First-principles data

When monoclinic K2Ag2CuPdS4 [Cm, no. 8] is calculated with r²SCAN (remark: doubtful: the cell's symmetry or starting geometry may have kept it from a lower structure), the average volume per atom is 20.6 Å^3/atom.
When monoclinic HfNbO4 [C2/m, no. 12] (lattice parameters set to HfVO4 values) is calculated with PBEsol+DMFT, the long-time d-shell moment in the paramagnet (maximum over sites) is 0.074 Bohr magnetons, the largest equal-time local magnetic moment of any d shell is 1.433 Bohr magnetons and the quasiparticle mass enhancement is 1.109.
We ran GGA-PBEsol on tetragonal Hf3FeIr2 [P4/mmm, no. 123] (remark: doubtful) and found that its electronic density of states near the Fermi level (within about 0.2 eV) is 0.702 states/eV per atom.
When rhombohedral InGaPSb [R3m, no. 160] (uniaxial strain ∥ [11-20]: +3%, transverse dimensions constant) is calculated with HSE, the computed VBM–CBM gap is 0.00 eV.
We ran MS0 on monoclinic Co3Ir2Si5 [C2/m, no. 12] (+1.6% uniaxial deformation along [100]) and found that its computed VBM–CBM gap is 0.00 eV.
When trigonal InGaAl2N4 [P3m1, no. 156] is calculated with GGA-PBEsol (remark: doubtful), the average ε_∞ is 5.873 and the directionally averaged long-wavelength refractive index is 2.424.
When monoclinic La4AlSiNO8 [P21/c, no. 14] is calculated with HSE, the computed minimum direct energy gap is 5.069 eV, the VRH shear modulus G is 57.29 GPa, the Hill Young's modulus E_H is 148.5 GPa, the Poisson's ratio (Voigt–Reuss–Hill average) is 0.296, the polycrystalline longitudinal sound velocity is 6.082 km s⁻¹ and the v_t (polycrystal) is 3.273 km s⁻¹.
Experimentally, S (orthorhombic, Fddd) at ambient pressure has a band gap of 2.6 eV. We ran HSE12s on S [P21/c] (at 6 GPa) and found that its computed VBM–CBM gap is 2.75 eV.
In the lab, unstrained Ba3V2O8 (R-3m) shows a volume of 15.79 Å³/atom (diffraction). When rhombohedral Ba3V2O8 [R-3m, no. 166] (+1% uniaxial deformation along [1-100]) is calculated with r²SCAN, the average volume per atom is 16.0 Å^3/atom.
When trigonal TaAlSi [P3112, no. 151] is calculated with HSE, the electronic density of states near the Fermi level (within about 0.2 eV) is 0.311 states/eV per atom, the VRH shear modulus G is 110.3 GPa, the Hill Young's modulus E_H is 271.8 GPa, the second-order elastic constant C11 is 326.0 GPa, the second-order elastic constant C12 is 67.54 GPa and the second-order elastic constant C13 is 81.70 GPa.
When W2V2STe7 [P3m1] (+1% biaxial strain in the (0001) plane) is calculated with TM, the electronic density of states near the Fermi level (within about 0.4 eV) is 0.300 states/eV per atom, the spin polarisation in the vicinity of the Fermi level is -8.96 % and the largest atomic spin magnetic moment is 0.974 Bohr magnetons.
In the lab, C10H8N2O2S (P-1) shows a = 4.564, b = 7.049, c = 15.476 Å (single crystal, single-crystal X-ray diffraction, on the paper's own axes). When triclinic C10H8N2O2S [P-1, no. 2] is calculated with rVV10, the cell length a is 4.545 angstrom, the lattice constant c is 15.33 angstrom, the D_calc is 1.558 g/cm3 and the mean NN distance is 1.197 angstrom.